When the (11-20) surface of InGaNAs in R3m (7.4 Å film) is calculated with r²SCAN+D3(BJ), the calculated band gap E_g is 0.54 eV. We ran PET-OMat-S (machine-learned potential) on the (110) RuCuZn2 surface in Fm-3m, no. 225 (8.3 Å slab) and found that its γ_surf is 1.36 J/m2. When the (100) Y2Cu2Ga surface in Immm, no. 71 (8.2 Å slab) is calculated with r²SCAN, the average nearest-neighbor distance is 2.655 Å, the film thickness t from the outermost nuclear positions is 6.270 Å and the min. internuclear distance is 2.413 Å. We ran GGA-PBEsol on Mo-site Mg (Mg_Mo) in VMoO5 in P4/n, no. 85 (1 out of 4) and found that its length of lattice vector a is 6.610 Å, its unit-cell parameter c is 4.324 Å, its mean dopant-site bond length (CN = 4) is 1.947 Å and its atomic volume change ΔΩ/Ω_0 is -1.491 %. We ran HSE on the (001) La5RuTe4 surface in I4/m, no. 87 (9.6 Å slab) (remark: doubtful: it includes the strain energy of another functional's geometry) and found that its γ_surf is 0.42 J/m2. We ran MACE-MPA-0 (machine-learned potential) on Sc4As2PSe in P4/mmm, no. 123 and found that its VRH shear modulus G is 63.33 GPa, its E_Hill is 153.4 GPa, its highest phonon frequency at q = 0 for the cell used in the calculation is 259.5 cm⁻¹, its mixing energy relative to Sc4As3Se and Sc4P3Se in the Pm-3m structure is 6.921 meV/atom, its Poisson's ratio (Voigt–Reuss–Hill average) is 0.211 and its aggregate compressional wave velocity V_P is 6.158 km s⁻¹. We ran HSE on a neutral O vacancy (V_O) (3-fold site) in LuAlO3 in Imma, no. 74 (cell size N_atoms = 40) and found that its calculated largest E_g near the Fermi energy is 3.303 eV and its calculated gap between the highest occupied and lowest unoccupied levels is 2.873 eV. We ran GGA-PBEsol on a neutral Zr vacancy (3-fold site) in Zr3C2S in P63/mmc (48-atom cell) and found that its average DOS within approximately ±0.4 eV of the Fermi level is 0.211 states/eV per atom. When Sn substituting for In in Hf10In3Sb3 in P-62m (1 in 6) is calculated with GGA-PBEsol, the ΔE_sub is -0.61 eV. We ran SG4 on Se-site I (I_Se) (next to 4 Hg) in Hg2ZnSe3 in P3m1, no. 156 (1 out of 12) (remark: doubtful) and found that its ΔE_sub is 0.34 eV. We ran GGA-PBEsol on Ti2TaNi2Al5 in P4/mbm, no. 127 and found that its average DOS within approximately ±0.4 eV of the Fermi level is 0.636 states/eV per atom. When AgNCO in Cmcm, no. 63 is calculated with M05-2X, the calculated largest E_g near the Fermi energy is 6.170 eV and the calculated gap between the highest occupied and lowest unoccupied levels is 6.170 eV. In experiments on AgNCO (Cmcm), the optical gap is 4.0 eV (optical).